Formula	Symmetry	System	Functional	Result	measured
Ta7Cr6	-	(10-11) thin film, approximately 8 Å thick, with Co on the outermost Cr sites	WC	density of states within about 0.2 eV of the Fermi level 1.298 states/eV per atom; spin polarisation near the Fermi level -3.55 %; largest spin moment on one atom 0.403 μB	-
Ba2SnO4	Ama2	-	HSE06	volume 19.4 Å³/atom	Ba2SnO4 (I4/mmm): volume 16.17 Å³/atom (diffraction)
Sr2PbC3O9	C2, #5	-	PBEsol	volume 14.0 Å³/atom	-
CsHSe	R3m, #160	(11-20) surface plane, 14.0 Å thin film	HLE17	electron affinity 1.77 eV	-
Al6PAs5	C2, #5	(100) surface plane, 17.9 Å thin film	HSE06	mean distance to the nearest neighbour 2.415 Å; distance between the film's outermost nuclei 16.41 Å; shortest distance between two atoms 2.344 Å	-
Pd2Au3Sn2	C2/m	(110) surface, 9.8 Å film	PBEsol	mean distance to the nearest neighbour 2.673 Å; distance between the film's outermost nuclei 8.624 Å; shortest distance between two atoms 2.526 Å	-
Cd2Ir2AlSn3	Cm, #8	-	vdW-DF-C09	calculated band gap 0.00 eV	-
Ca2CdI6	C2/m, #12	-	rVV10	calculated smallest direct gap 1.976 eV	-
Pb4GeTe5	I4, #79	(110) surface plane, 14.2 Å thin film	HSEsol	calculated smallest direct gap 1.567 eV	-
YScCS	R3m, #160	-	MACE-MPA-0 (machine-learned potential)	bulk modulus 114 GPa	-
MgCu3Zn9	P-1, #2	neutral Cu-site vacancy (next to 2 Cu and 8 Zn), 26-site supercell	HSE06	density of states within about 0.4 eV of the Fermi level 0.210 states/eV per atom	-
MgCd2Se3	C2/m, #12	Sb-on-Se substitution (next to 5 Cd and 1 Mg), 1 out of 18	r²SCAN	lattice constant a 13.29 Å; lattice constant b 3.973 Å; lattice constant c 11.32 Å; mean distance from the doped site to its 6 nearest neighbours 2.913 Å; change in volume per atom 1.494 %	-
corundum-type Ga2O3	-	(0001) surface plane, 9.0 Å thin film	r2SCAN+D3(BJ)	electron affinity 3.52 eV	Ga2O3 (C2/m): electron affinity 4 eV
ZrTaIr2Si2	P21/m, #11	Al-on-Si substitution (9-fold site), 1 out of 8	HSEsol	density of states within about 0.4 eV of the Fermi level 0.370 states/eV per atom	-
SrSiV2O8	P-3, #147	-	LDA+U	bulk modulus 46 GPa	-
AuCuSeS3	P21/m, #11	(001) surface plane, 7.6 Å thin film	PET-MAD-S 1.6 (machine-learned potential)	surface energy 0.20 J/m2	-